DFT results

Compound; Symmetry; Theory; Result; experimental value
In6LuP7S28; I-4, no. 82; r2SCAN+rVV10; maximum energy harvesting figure of merit e31,f²/ε 2.9 GPa; -
Al6Cu8Li15; R-3m, no. 166; DFT-r2SCAN; total magnetic moment per atom 0.00 Bohr magnetons per atom; -
SnBi2S4; R-3m, no. 166; r2SCAN+rVV10; "lowest zone-center optical phonon frequency 31 cm⁻¹; highest Γ-point phonon frequency including LO–TO splitting 264 cm⁻¹; average frequency ω_avg of the polar lattice vibrations 74 cm⁻¹"; -
rubidium metatitanate (Rb2TiO3); Cmcm, no. 63; DFT-HSE06; calculated bandgap 5.23 eV; -
thorium diantimonide (ThSb2); I4/mmm, no. 139; r2SCAN+rVV10; atomic volume 29.4 Å3/atom; ThSb2 (P4/nmm): volume 28.97 Å³/atom (diffraction)
LaV3O9; P21/m; DFT-r2SCAN; "ε∞ 4.30; lowest zone-center optical phonon frequency 67 cm⁻¹; highest Γ-point phonon frequency including LO–TO splitting 1033 cm⁻¹"; -
GaZnSbTe; R3m, no. 160; r2SCAN+rVV10; atomic volume 28.3 Å3/atom; -
BaAl3Ge; I4mm; DFT-r2SCAN; "flat-surface absorptance averaged over the solar spectrum 42 %; plasmonic figure of merit −ε′/ε″ at 532 nm 0.00; reflectance at 532 nm 57 %; visible light transmittance of a film 10 nm thick 17 %; difference in %R between polarizations (λ = 532 nm) 1 points"; -